Task: estimate the DFT-PBEsol result for intermetallic Fe₃Ni (R3̄m).
Answer: N(E) within ~0.2 eV of E_F 0.997 states/eV per atom, average Fermi velocity 3.022 10⁵ m/s, near-E_F spin polarization -39.48 % and largest single-site spin moment (m_max) 2.492 μ_B

Task: estimate the DFT-r2SCAN result for copper nickel germanide (Cu₂Ni₃Ge₂) (R3̄m).
Answer: enthalpy of formation -0.13 eV/atom

Q: What does DFT-PBEsol give for L12 Ni₃Fe (Pm3̄m)?
A: The N(E) within ~0.4 eV of E_F is 0.869 states/eV per atom, the near-E_F spin polarization is -59.85 % and the largest single-site spin moment (m_max) is 2.870 μ_B.
In the lab, Ni3Fe (Pm-3m) shows an ordered moment of 2.97 μB (Cu3Au type (L1_2), for Fe, 298 K, neutron diffraction and magnetization).

Task: estimate the rev-vdW-DF2 result for a Zn_{Ir}⁰ center (next to 4 Ir, 6 Ti and 2 Zn) in intermetallic Ti₅Ir₆Zn (C2/m) (24-atom cell).
Answer: N(E) within ~0.4 eV of E_F 0.717 states/eV per atom

Task: estimate the DFT-r2SCAN result for Au substituting for Ru (site 4 of 4) in Ru4Rh (P-3m1) (4.17% Au).
Answer: N(E) within ~0.4 eV of E_F 0.908 states/eV per atom

Q: What does BLYP give for a (110) slab of calcium aluminum germanide (Ca₃Al₂Ge₄) (C2/m) (3.8 Å film)?
A: The conduction band minimum below the vacuum level is 2.41 eV.

Task: estimate the PBEsol+SOC result for an Au_{Pt} center (6-fold site) in AuBe5-type UPt₅ (5% Au) (remark: doubtful).
Answer: N(E) within ~0.4 eV of E_F 1.233 states/eV per atom, total magnetic moment per cell 1.651 μ_B, largest single-site spin moment (m_max) 0.531 μ_B and maximum absolute m_orb over all atomic sites 0.794 μ_B

Q: What does TM give for a (010) slab of CoPTe (Pca2₁) (11.6 Å film) (remark: doubtful: it includes the strain energy of another functional's geometry)?
A: The surface energy γ is 0.97 J m-2.

Q: What does PET-OMAD-S (machine-learned potential) give for a (100) slab of rhodium silicide (Rh₂Si) (Pnma) (10.7 Å film)?
A: The surface energy γ is 2.50 J m-2.

Task: estimate the DFT-PBEsol result for a (112̄0) slab of cobalt nitride (Co₂N) (P3̄1m) (6.9 Å film) (remark: doubtful).
Answer: surface energy γ 2.16 J m-2

Task: estimate the r²SCAN+rVV10 result for Br substituting for S (site 4 of 8) in WMo4S8Se2 (Cm) (1 in 24).
Answer: unit-cell parameter a 5.553 Å, b 3.209 Å, lattice constant c 31.59 Å, doped-site bond distance d_avg, averaged over the 3 nearest neighbours 2.677 Å and relative change in volume per atom 1.002 %

Task: estimate the DFT-HSE06 result for a Re_{Ge} center in Ge₂N₂O (Cmc2₁) (12.5% Re).
Answer: unit-cell parameter a 9.552 Å, b 5.827 Å, lattice constant c 5.141 Å, doped-site bond distance d_avg, averaged over the 4 nearest neighbours 1.917 Å and relative change in volume per atom 2.941 %

Q: What does DFT-HSE06 give for a Hg_{Al} center (next to 1 As and 3 P) in ordered In₀.₄Al₀.₆P₀.₄As₀.₆ (Cm) (1 in 15)?
A: The calculated largest E_g near the Fermi energy is 1.898 eV and the calculated gap between the highest occupied and lowest unoccupied levels is 0.000 eV.

Task: estimate the SOGGA result for a neutral Ga-on-Al antisite (next to 4 N) in Ga6Al2N5As3 (P1) (32-atom cell, from the pure elements) (remark: doubtful: it includes the strain energy of another functional's geometry).
Answer: formation enthalpy 1.26 eV

Q: What does DSH give for a Pd_{Si} center in sinoite (Si₂N₂O) (1 in 24)?
A: The calculated gap between the highest occupied and lowest unoccupied levels is 3.413 eV.

Q: What does DFT-PBEsol give for a Va_{S}⁰ center (next to 2 Mo and 1 V) in a sheet of vanadium molybdenum niobium sulfide (VMoNbS₆) (27-atom cell)?
A: The N(E) within ~0.4 eV of E_F is 0.465 states/eV per atom.

Q: What does DFT-HSE06 give for a (110) slab of indium vanadium oxide (In₂V₂O₇) (C2/m) (10.3 Å film)?
A: The net magnetization is 0.00 Bohr magnetons per atom.

Task: estimate the DFT-PBEsol result for a Nb_{Pd} center in intermetallic Pd₂In₃ (P3̄m1) (1 in 12).
Answer: N(E) within ~0.4 eV of E_F 0.385 states/eV per atom

Q: What does r²SCAN+rVV10 give for a (100) slab of ordered Hf₀.₅Ti₀.₅Ni (P2₁/m) (14.2 Å film)?
A: The WF is 4.10 eV.

Q: What does WC give for a (100) slab of InGa₂P₂Sb (Imm2) (8.1 Å film)?
A: The calculated minimum direct band gap is 0.778 eV.

Q: What does DFT-PBEsol give for a (001) slab of hafnium nitride (Hf₃N₄) (C2/m) (16.2 Å film)?
A: The conduction band minimum below the vacuum level is 4.29 eV.

Q: What does DFT-r2SCAN give for GaAlNAs (Pmn2₁)?
A: The N(E) within ~0.4 eV of E_F is 0.038 states/eV per atom.

Q: What does DFT-HSE06 give for an Au_{Pd} center (9-fold site) in intermetallic BaPd₅Ga₂ (Immm) (1 in 20)?
A: The N(E) within ~0.4 eV of E_F is 0.274 states/eV per atom.

Task: estimate the DFT-PBEsol result for intermetallic Ru₄Co₉Cu (P3m1).
Answer: C13 147.2 GPa, C33 457.4 GPa, C44 105.8 GPa, largest single-site spin moment (m_max) 1.658 μ_B and Poisson's ratio ν_H in the Hill approximation 0.294

Task: estimate the BEEF-vdW result for intermetallic DyTi₂Ga₄ (I4/mmm).
Answer: N(E) within ~0.4 eV of E_F 1.277 states/eV per atom, near-E_F spin polarization -34.06 % and largest single-site spin moment (m_max) 4.577 μ_B

Q: What does DFT-r2SCAN give for a Bi_{Pb} center in lanthanum lead carbide (La₃PbC) (R3̄m) (1 in 7)?
A: The unit-cell parameter a is 7.408 Å, the lattice constant c is 9.073 Å, the doped-site bond distance d_avg, averaged over the 12 nearest neighbours is 3.722 Å and the relative change in volume per atom is -0.121 %.

Task: estimate the DFT-HSE06 result for CsCuCdSeS (C2/m).
Answer: enthalpy of formation -0.85 eV/atom

Q: What does r²SCAN+SOC give for a (001) slab of yttrium germanide (Y₂Ge₃) (Immm) (8.3 Å film)?
A: The N(E) within ~0.2 eV of E_F is 0.567 states/eV per atom.

Q: What does DFT-r2SCAN give for As substituting for S (site 1 of 3) in K2Sn2S5 (C2/c) (1 in 20)?
A: The calculated largest E_g near the Fermi energy is 0.932 eV and the calculated gap between the highest occupied and lowest unoccupied levels is 0.866 eV.
Experimentally, undoped K2Sn2S5 (monoclinic, C2/c) has a band gap of 2.36 eV.

Q: What does DFT-HSE06 give for a Ga_{In}⁰ center in magnesium indium gallium telluride (MgInGaTe₄) (I4̄) (35-atom cell)?
A: The average outward breathing displacement of the defect's nearest neighbours is -0.155 Å and the maximum host-atom displacement is 0.157 Å.

Q: What does r²SCAN+rVV10 give for a Mo_{Te}⁰ center (site 2 of 4) in molybdenum telluride (MoTe₂) (P6̄m2) (48-atom cell) (remark: doubtful)?
A: The calculated largest E_g near the Fermi energy is 0.306 eV.
Experiment gives undoped MoTe2 (2H, P63/mmc) a band gap of 0.86 eV (300 K, near-infrared transmission in diamond anvil cell).

Task: estimate the r²SCAN+rVV10 result for a Ta_{Zr} center in CdI2-type ZrTe₂ (1 in 9).
Answer: N(E) within ~0.4 eV of E_F 0.327 states/eV per atom